First-principles data

B1 sodium iodide; r2SCAN+rVV10; shear modulus 11 GPa; Young's modulus 28 GPa; vs experiment: shear modulus 8.5 GPa (polycrystal, 298 K), Young's modulus 22 GPa
yttrium nitride (YN) (No. 194); DFT (PBE); calculated least direct gap 0.99 eV; vs experiment: YN (Fm-3m): smallest direct gap 1.45 eV (powder, optical absorption edge)
K2Si3Cl14 (Pm); r2SCAN+rVV10; volume 30.6 Å³/atom
NbMnO₄ (No. 109); PBE+U; net magnetic moment 0.67 μB/atom
V₂Ta Laves phase (No. 227); DFT (PBE); net magnetic moment 0.00 μB/atom
HfSrP₂ (No. 166); r2SCAN+rVV10; net magnetic moment 0.00 μB/atom
AuCeSb₂ (No. 129); DFT (r2SCAN); density 9.42 g/cm³; energy above competing phases 21 meV/atom; cohesive energy 3.93 eV/atom; states at Fermi level 0.43 per eV per atom
matlockite-type barium fluoroiodide; HSE06+D3; calculated band gap 4.81 eV
VCrNaO₆ (No. 5); DFT (r2SCAN); density 2.63 g/cm³; energy above competing phases 28 meV/atom; cohesive energy 5.05 eV/atom
GdPtCu2Zn2 (Cm); r2SCAN+rVV10; net magnetic moment 0.00 μB/atom
tin (Sn) (No. 65); DFT (r2SCAN); volume 36.3 Å³/atom; vs experiment: Sn (I41/amd): volume 27.06 Å³/atom (298 K, diffraction)
CuLu₃SiS₇ (No. 173); r2SCANh; calculated band gap 2.17 eV